compound & symmetry & case & functional & remark & result & measured \\
\hline
NbWS4 & - & sheet & DFT (PBEsol) & - & work function φ 5.95 eV & - \\
beta-AuTi3 & Pm-3n & -0.8% biaxial strain in the (001) plane & r2SCAN meta-GGA & without LO-TO splitting & highest Γ-point phonon frequency 320 cm^-1 & - \\
L12 Pd3Pt & Pm-3m & on the lattice of Pd3Fe & WC & - & average DOS within approximately ±0.2 eV of the Fermi level 1.873 states/eV per atom; average electron speed at the Fermi level 2.823 10⁵ m/s & - \\
C4GeSi3Ta2 & P3m1 & - & DFT (PBE) & doubtful: it includes the strain energy of another functional's geometry & E_form 0.03 eV atom⁻¹ & - \\
Mg2PbPBr3 & P4/mmm & - & rSCAN & - & average DOS within approximately ±0.2 eV of the Fermi level 0.083 states/eV per atom & - \\
SrLa2FeO6 & R-3 & - & DFT (PBEsol) & - & cell volume per atom 13.6 Å³ per atom & - \\
Al4CoNi2Pt & I4/mmm & -0.5% biaxial strain in the (001) plane & SevenNet-l3i5 (machine-learned potential) & - & strain energy per atom 0.134 meV/atom; average in-plane stress (tensile positive) -0.330 GPa & - \\
ordered NbAs0.5P0.5 & Imm2 & -1.5% biaxial strain in the (001) plane & WC & - & average DOS within approximately ±0.2 eV of the Fermi level 0.191 states/eV per atom & - \\
tausonite (O3SrTi) & - & +1% biaxial strain in the (001) plane & HSE06 hybrid DFT & - & theoretical smallest valence-to-conduction band gap at the same k-point 3.584 eV & unstrained O3SrTi (cubic perovskite, Pm-3m): smallest direct gap = 3.75 eV (Γ-Γ) \\
InAlMgO4 & R3m & - & DFT (PBE) & - & lowest optical phonon frequency at Γ (imaginary shown as negative) 117.0 cm^-1 & - \\
ThCr2Si2-type As2BaFe2 & - & +1.6% uniaxial strain along [001], other dimensions held & DFT (PBE) & - & theoretical energy band gap 0.00 eV & unstrained As2BaFe2 (phase not stated): band gap = 0 eV (a metal, no gap) \\
As4BaCaMg4 & P2/m & - & HSE06@PBE & - & theoretical energy band gap 1.79 eV & - \\
Ga2Li2Sr & I4/mmm & - & PET-OMat-S (machine-learned potential) & without LO-TO splitting & highest Γ-point phonon frequency 330 cm^-1 & - \\
CaO6SrTi2 & P4mm & +2.4% biaxial strain in the (001) plane & DFT-LDA & - & theoretical smallest valence-to-conduction band gap at the same k-point 2.108 eV & - \\
Ga2TiZn & P4/mmm & +1.5% uniaxial strain along [001] & DFT (PBE) & - & cell volume per atom 15.5 Å³ per atom & - \\
NaLaTi2O6 & I-42m & -2.25% uniaxial strain along [001] & DFT (PBEsol) & - & mean strain normal to the load axis 0.698 % & - \\
AuLuOsY & F-43m & - & DFT (PBEsol) & without LO-TO splitting & highest Γ-point phonon frequency 177 cm^-1 & - \\
AsAuCa & P6_3/mmc & - & DFT (PBEsol) & - & E_form -0.89 eV atom⁻¹ & - \\
AlGaInP3 & P3m1 & -1% biaxial strain in the (0001) plane & GFN1-xTB (tight binding) & - & strain energy per atom 2.130 meV/atom; average in-plane stress (tensile positive) -1.466 GPa & - \\
In8N5P3 & P3m1 & +3% biaxial strain in the (0001) plane & DFT (PBE) & - & lattice parameter along the a axis 3.910 angstrom; lattice parameter c 24.34 angstrom; mass per unit volume 5.573 g cm⁻³; mean nearest-neighbour distance 2.291 angstrom; distance from indium to the closest atom in its first coordination shell 2.182 angstrom; d_max from In to its first coordination shell 2.561 angstrom & - \\
ordered SnS0.5Se1.5 & - & 2D slab & r2SCAN meta-GGA & doubtful & ionization potential 6.29 eV & - \\
B4GaN3P2 & R3m & +3% biaxial strain in the (0001) plane & GFN1-xTB (tight binding) & - & theoretical energy band gap 0.51 eV & - \\
GeGaSb3Te7 & P3m1 & - & rev-vdW-DF2 & - & cell volume per atom 30.4 Å³ per atom & - \\
O4ScTa & I-4m2 & +1.5% uniaxial strain along [100] & AM05 & - & cell volume per atom 13.2 Å³ per atom & - \\
NaCl-type GdN & - & - & DFT (PBE) & - & lattice parameter along the a axis 4.984 angstrom; mass per unit volume 9.186 g cm⁻³; mean nearest-neighbour distance 2.492 angstrom; distance from gadolinium to the closest atom in its first coordination shell 2.492 angstrom; d_max from Gd to its first coordination shell 2.492 angstrom & a = 4.99 Å (NaCl type), density = 9.103 g/cm³ (X-ray) \\
CuIn2Al3O8 & Cm & - & DFT (PBE) & - & distance from indium to the closest atom in its first coordination shell 2.139 angstrom; d_max from In to its first coordination shell 2.328 angstrom & - \\
AsSbSe2Te & R3m & - & HSE06@PBE & doubtful: the k-points may have missed a band edge, or a crossing of bands & theoretical smallest valence-to-conduction band gap at the same k-point 0.540 eV & - \\
Ba2GeMoO6 & P4/mmm & - & DFT (PBE) & - & average DOS within approximately ±0.2 eV of the Fermi level 0.243 states/eV per atom; spin polarization ratio near the Fermi energy 24.18 %; isotropic shear modulus μ (Hill approximation) 85.75 GPa; Young's modulus E in the Hill approximation 204.6 GPa; elastic modulus C11 264.3 GPa; elastic modulus C12 77.31 GPa & - \\
GeN2Zn & P3m1 & +2.4% uniaxial strain along [11-20], other dimensions held & PET-OMAD-S (machine-learned potential) & - & strain energy per atom 5.469 meV/atom; uniaxial stress (tension positive) 6.133 GPa & - \\
CaIrO3-type CoF3Na & - & - & DFT (PBEsol) & - & mass per unit volume 4.132 g cm⁻³; mean nearest-neighbour distance 2.077 angstrom; lattice parameter along the a axis 2.959 angstrom; b-axis length 10.23 angstrom; lattice parameter c 7.380 angstrom; average Co-site bond length (6 nearest neighbors) 2.029 angstrom & - \\
hcp Ni & P6_3/mmc & - & DFT (PBE) & - & cell volume per atom 10.9 Å³ per atom & Ni (Fm-3m): volume = 10.94 Å³/atom (293 K, diffraction) \\
Au4V & I4/m & - & DFT (PBEsol) & not the ground state & total magnetic moment per atom 0.40 μB/atom & saturation moment per atom = 0.2013 μB (pulsed-field magnetization) \\